Formula  Space group  System  Method  Remark  Result  observed
rhombohedral Ti₃Co₄Ag  R-3m, no. 166  -  PET-OMat-S (machine-learned potential)  -  elastic constant C44 45.21 GPa; Poisson's ratio (Hill) 0.359; longitudinal wave velocity of the polycrystalline aggregate 5.446 km s⁻¹; isotropic aggregate VS 2.557 km s⁻¹; θD from the mean sound velocity 362.7 K  -
monoclinic Ti₈Si₂C₃N  Cm, no. 8  [001]–[010] shear strain: +1.5%  GFN1-xTB (tight binding)  -  elastic strain energy 0.753 meV atom⁻¹; stress in shear 1.322 GPa  -
rhombohedral Mn₂Fe₂Co₃  R3m, no. 160  -  PBEsol  -  average volume per atom 10.5 A^3/atom  -
orthorhombic AgTlMnTe₂  F222, no. 22  pressure: 1 GPa  PBEsol  -  average volume per atom 25.9 A^3/atom  -
cubic BeCd₃S₄  P-43m, no. 215  -  r2SCAN  -  lattice constant a 5.620 angstrom; mass density 4.438 g/cm³; mean nearest-neighbor separation 2.300 angstrom  -
orthorhombic C₂H₆Br₅SeTa  Cmc2₁, no. 36  pressure: 2 GPa  r2SCAN+D3(BJ)  -  calculated band gap 2.11 eV  -
monoclinic ordered Sn₀.₂Si₀.₈C  Cm, no. 8  -  PET-OMat-S (machine-learned potential)  -  average volume per atom 11.5 A^3/atom  -
LaCrH6  R-3m  -  MACE-MPA-0 (machine-learned potential)  not the ground state  E_form -0.23 eV/atom  -
tetragonal AgAl₃As₂Se₂  P-4m2, no. 115  -  r2SCAN+D4  -  CBM effective mass 0.17 m_e  -
Cd2B2SiO7  P-421m  -  PBEsol  -  calculated band gap 3.03 eV  -
hexagonal WCu₅  P-62m, no. 189  -  PET-OMat-S (machine-learned potential)  -  G_VRH 53.38 GPa; Young's modulus (Voigt–Reuss–Hill average) 144.0 GPa; elastic constant C11 248.3 GPa; elastic constant C12 150.4 GPa; elastic constant C13 90.16 GPa; elastic constant C33 273.1 GPa  -
molybdenum trioxide-II  P2₁/m, no. 11  ε_biax = -1.5% in the (001) plane  r2SCAN+rVV10  -  lattice constant a 3.843 angstrom; length of lattice vector b 3.631 angstrom; cell parameter along the c axis 7.180 angstrom; mass density 4.901 g/cm³; mean nearest-neighbor separation 1.756 angstrom; min. Mo–1NN distance 1.673 angstrom  MoO3 (P21/m): a = 3.954, b = 3.687, c = 7.095 Å (on the paper's own axes); unstrained MoO3 (Pnma): density = 4.69 g/cm³ (298 K)
trigonal RbNiO₆I  P312, no. 149  -  PET-OMAD-S (machine-learned potential)  -  minimum optical phonon frequency ω_min at the Γ point (imaginary modes negative) 69.84 1/cm  -
cubic zirconium monotelluride (ZrTe)  F-43m, no. 216  -  PBEsol  -  average volume per atom 33.0 A^3/atom  ZrTe (P-6m2): volume = 23.68 Å³/atom (diffraction)
Zn3CdHgSeTe4  Pm  -1.5% uniaxial strain along [010]  Stillinger-Weber (force field)  -  elastic strain energy 1.016 meV atom⁻¹; σ (uniaxial, tension positive) -0.730 GPa  -
Ti2Zr2O  P4/mmm  -  r2SCAN  -  elastic constant C33 215.1 GPa; elastic constant C44 80.18 GPa; Poisson's ratio (Hill) 0.281; longitudinal wave velocity of the polycrystalline aggregate 6.415 km s⁻¹; isotropic aggregate VS 3.538 km s⁻¹; θD from the mean sound velocity 459.3 K  -
monoclinic InAl₂As₃  Cm, no. 8  Cm atomic arrangement  HLE16  -  E_onset (α = 10 μm⁻¹) 2.581 eV; R at 589 nm 29.33 %; refractive index n (λ = 589 nm) 3.347; extinction coefficient k at 589 nm 0.218; refractive index n (λ = 193 nm) 1.416; extinction coefficient k at 193 nm 2.593  -
ScTaMn4  P4/mmm  -  PBEsol  -  E_form 0.05 eV/atom  -
Sn2Si2CGe3  Cmm2  -  r2SCAN  -  average volume per atom 21.3 A^3/atom  -
rhombohedral Sc₃Fe₂Ru₆Ni  R-3m, no. 166  -  PBEsol  doubtful  density of states within about 0.4 eV of the Fermi energy 1.125 states/eV per atom  -
Ba2CoPtN  P4/mmm  at 4 GPa  HSE06  -  average volume per atom 22.0 A^3/atom  -
rhombohedral HfZr₂Ti₂O₁₀  R3m, no. 160  -  r2SCAN  -  average volume per atom 10.2 A^3/atom  -
trigonal ZrSn₃Se₆Te₂  P3m1, no. 156  -  MS-PBEl  -  density of states within about 0.4 eV of the Fermi energy 0.215 states/eV per atom  -
orthorhombic Cd₃GeS₃Te  Amm2, no. 38  at the lattice parameters of Cd₃SnS₃Te  WC  -  density of states within about 0.2 eV of the Fermi energy 0.086 states/eV per atom  -
orthorhombic TiRu₆Al₅  Cmmm, no. 65  -  PET-OMat-S (machine-learned potential)  -  bulk modulus B 197 GPa  -
monoclinic CuNCO  P2₁/m, no. 11  ε_biax = +1.5% in the (001) plane  r2SCAN+D3(BJ)  doubtful  CBM effective mass 1.46 m_e  -
tetragonal MnPtZn₂  P4/mmm, no. 123  pressure: 2.5 GPa  PBEsol+DMFT  -  maximum PM-phase persistent d-shell moment 3.397 Bohr magnetons; instantaneous d-shell moment (maximum over sites) 3.540 Bohr magnetons  -
triclinic C₁₀H₆Cl₂N₂S₂  P-1, no. 2  pressure: 4 GPa  r2SCAN+rVV10  -  CBM effective mass 0.73 m_e  -
orthorhombic Ag₂ScAsSe₄  Imma, no. 74  -  LDA  -  density of states within about 0.4 eV of the Fermi energy 0.095 states/eV per atom  -
KNaPH  P3m1  -  PBEsol  -  hole effective mass (harmonic mean over directions) 1.021 m_e; G_VRH 9.76 GPa; Young's modulus (Voigt–Reuss–Hill average) 25.02 GPa; elastic constant C11 47.72 GPa; elastic constant C12 19.53 GPa  -
KYHfTiO6  F-43m  at 8 GPa  MS1  -  calculated band gap 2.79 eV  -
rhombohedral K₃RbPbP₂  R3m, no. 160  -  M06-SX  -  calculated band gap 0.00 eV  -